| crystal | symmetry | functional | remark | calculated band gap Eg [eV] | experimental value |
|---|---|---|---|---|---|
| niningerite (MgS) | - | DD-r²SCANH | - | 4.7 | - |
| Ca3HfSi2O9 | P21/c | HSE06 | - | 6.4 | - |
| LiSrYMg3N4 | Pc | PBE0 | - | 3.8 | - |
| RbMgSb (rubidium magnesium antimonide) | P4/nmm | HSE06 | - | 1.6 | - |
| Cs3K8SbTe4 | I4/m | HSE06 | - | 1.3 | - |
| AcNbO4 | P2/c | HSE06 | - | 5.0 | - |
| NaBiTe2 (sodium bismuth telluride) | R-3m | r²SCAN+rVV10 | - | 1.4 | - |
| CaTa2O4 (calcium tantalum oxide) | Pbcm | HSE06 | - | 2.1 | - |
| intermetallic LaCoAl2 | Cmcm | PBEsol | - | 0.0 | - |
| NdSbSiO6 | P312 | r²SCAN | 4f levels left out | 4.7 | - |
| MgZnSn2As4 | I-4 | HSE06 | - | 1.0 | - |
| Rb2CuAs (rubidium copper arsenide) | Cmcm | DD-r²SCANH with spin-orbit coupling | - | 2.3 | - |
| InP2O2N3 | Cm | HSE06 | - | 5.1 | - |
| ScInO2 (scandium indium oxide) | R-3m | r²SCAN | - | 0.0 | - |
| K2MgSiTe4 | I-42m | HSE06 | - | 2.0 | - |
| ordered Ge0.25Si0.75 | I-42d | HSE06 | - | 1.1 | - |
| Na3FeCrV3O12 | Ia-3 | HSE06 | - | 3.1 | - |
| NiMnF8 (nickel manganese fluoride) | I-4 | HSE06 | - | 2.8 | - |
| BiSb (bismuth antimonide) | R3m | r²SCAN+D4 | - | 0.0 | - |
| Cu3ScTe3 (copper scandium telluride) | Imm2 | HSE06 | - | 1.5 | - |
| ZrMo2O6 (zirconium molybdenum oxide) | P21/c | HSE06 | - | 0.0 | - |
| BeAl2O4 | Fd-3m | PBEsol | - | 6.5 | BeAl2O4 (Pnma): band gap = 9.0 eV (approximate value) |
| Cd4ZnTe5 | I-4 | DD-r²SCANH with spin-orbit coupling | - | 1.7 | Cd4ZnTe5 (alloy, F-43m): band gap = 1.57 eV (300 K, optical transmission cut-on) |
| Ga4Sn3Ta3S20 (gallium tin tantalum sulfide) | P1 | r²SCAN | - | 0.5 | - |